Compound & Space group & Case & Theory & Remark & Work function [eV] & lab value \\
\hline
MgHgS2 (110) surface & P4/mmm & thickness t = 13.6 Å & LDA & - & 5.21 & - \\
Heusler VMn2Al & Fm-3m & (110) surface, 8.1 Å film & PBEsol & doubtful & 4.85 & - \\
TiNbO4 & Pnc2 & (010) surface, 7.0 Å film & PBEsol & - & 4.60 & - \\
Cu3Ni (111) surface & Pm-3m & thickness t = 8.2 Å & r2SCAN & - & 4.86 & - \\
body-centered cubic W (110) surface & - & thickness t = 8.9 Å & RPBE & - & 4.70 & work function 5.25 eV (bcc, (110) face, thermionic emission) \\
SnSiC2 & P63mc & (10-10) surface, 14.5 Å film & PBE & - & 4.98 & - \\
C & Fmmm & 2D sheet, 5 layers thick & PBE0 & - & 4.35 & C (graphene monolayer, P63/mmc): work function 4.4 eV (monolayer, UPS) \\
MgZn3O4 (010) surface & Amm2 & thickness t = 4.0 Å & PBE+D3(BJ) & - & 5.58 & - \\
Cu2Sb-type MnAlGe & P4/nmm & (100) surface, 9.6 Å film & optB86b-vdW & - & 4.69 & - \\
BiSbTe3 & - & lead substitutional on bismuth (Pb_{Bi}) in a sheet, substitution level 1/4 & RPBE & - & 4.98 & - \\
TaTiSi2 & - & (010) film, about 10 Å thick (on the ordered crystal's own axes), with Hf for the outermost Ta & PBEsol & - & 3.87 & - \\
WTiO4 & Cmmm & (100) surface, 13.3 Å film & PBE & - & 4.78 & - \\
HfZrTiN3 (010) surface & Imm2 & thickness t = 4.4 Å & PBEsol & - & 2.66 & - \\
TiTaSiGe (010) surface & Cm & thickness t = 5.3 Å & PBE & - & 4.31 & - \\
HfTi2N3 (10-10) surface & P-3m1 & thickness t = 8.0 Å & PBE & - & 4.09 & - \\
Pt2SnSi (100) surface & Pmn2_1 & thickness t = 7.2 Å & PBEsol & - & 4.68 & - \\
Nb2C & Pnma & (100) surface, 21.7 Å film & PBE & - & 3.31 & - \\
hcp Ag (10-10) surface & P6_3/mmc & thickness t = 7.5 Å & revPBE & - & 4.13 & Ag (Fm-3m): work function 4.7 eV (clean surface) \\
Th2Al & I4/mcm & (101) surface, 11.2 Å film & r²SCAN+SOC & - & 3.16 & - \\
PdPtAsI & R3m & 2D sheet, 2 layers thick & optB88-vdW & doubtful & 4.92 & - \\
Ag2CuSn & Pmn21 & (100) surface, 4.6 Å film & LDA & - & 4.75 & - \\
Ba2PdO3 & - & (100)-oriented slab, thickness: approx. 10 Å & PBE & - & 2.49 & - \\
Li3InGa (11-20) surface & R3m & thickness t = 9.2 Å & PBE & - & 3.80 & - \\
TaWTe3S & - & 2D sheet & r2SCAN & doubtful & 5.21 & - \\
RhCo (11-20) surface & R-3m & thickness t = 5.3 Å & AM05 & - & 4.17 & - \\
WMoS4 & - & gallium substitutional on tungsten (Ga_{W}) in a sheet, 16.7% Ga substitution & PBEsol & - & 5.54 & - \\
Zn3Si2GeS9 & - & 2D sheet & PBE+D3(BJ) & doubtful & 6.57 & - \\
Th3B2C3 (110) surface & P2/m & thickness t = 7.8 Å & r2SCAN & - & 2.65 & - \\
MoReS4 & Cm & 2D sheet, 2 layers thick & PBE+D3(BJ) & - & 4.39 & - \\
In (10-11) surface & R-3m & thickness t = 14.4 Å & PBE & - & 3.84 & In (tetragonal, I4/mmm): work function 4.12 eV \\
SnSb & - & (100)-oriented slab, thickness: approx. 15 Å & r²SCAN+SOC & - & 4.30 & - \\
Cu2GeSe3 (010) surface & Cc & thickness t = 5.9 Å & SCAN & - & 5.51 & - \\